Within DFT (r2SCAN), tantalum molybdenum carbide (Ta4MoC4) in P3m1, No. 156 is found to have a volume per atom of 12 A^3/atom.
CoRh2O4 in Fd-3m was studied in r2SCAN+U, where its volume per atom equals 11 A^3/atom.
In experiments on MnPtSn (F-43m), the volume is 20.48 Å³/atom (diffraction). C1b MnPtSn was studied in DFT (r2SCAN), where its volume per atom equals 20 A^3/atom.
Within DFT (r2SCAN), CdHf(BO3)2 in R-3, No. 148 is found to have a volume per atom of 11 A^3/atom.
Within r2SCAN+rVV10, Cd2Sn2SbAs3 in C2, No. 5 is found to have a volume per atom of 29 A^3/atom.
Within r2SCAN+rVV10, calcium zinc selenide (CaZn2Se3) in Cc, No. 9 is found to have a volume per atom of 26 A^3/atom.
As measured, YAsO4 (I41/amd) has a volume of 12.40 Å³/atom (diffraction). zircon-type YAsO4 in I41/amd, No. 141 was studied in DFT (r2SCAN), where its volume per atom equals 13 A^3/atom.
SeF6 in R-3, No. 148 was studied in optB86b-vdW, where its volume per atom equals 14 A^3/atom.
Cu2GeTeS2 in Cc, No. 9 was studied in DFT (r2SCAN), where its volume per atom equals 21 A^3/atom.
Within r2SCAN+rVV10, RaLaAuS3 in Cmcm is found to have a volume per atom of 26 A^3/atom.
Within DFT (r2SCAN), Ti2MnOs in Fm-3m is found to have a volume per atom of 14 A^3/atom.
Within DFT (r2SCAN), TlMo6Se8 in R-3 is found to have a volume per atom of 22 A^3/atom.
MnGe2Se4 in C2/m, No. 12 was studied in r2SCAN+rVV10, where its volume per atom equals 25 A^3/atom.
Within DFT (r2SCAN), copper palladium sulfide (Cu3Pd13S7) in R3m, No. 160 is found to have a volume per atom of 15 A^3/atom.
thallium niobium oxide (Tl4Nb4O13) in Pmma, No. 51 was studied in r2SCAN+rVV10, where its volume per atom equals 14 A^3/atom.
Within DFT (r2SCAN), tantalum iron silicide (TaFeSi2) in Immm, No. 71 is found to have a volume per atom of 13 A^3/atom.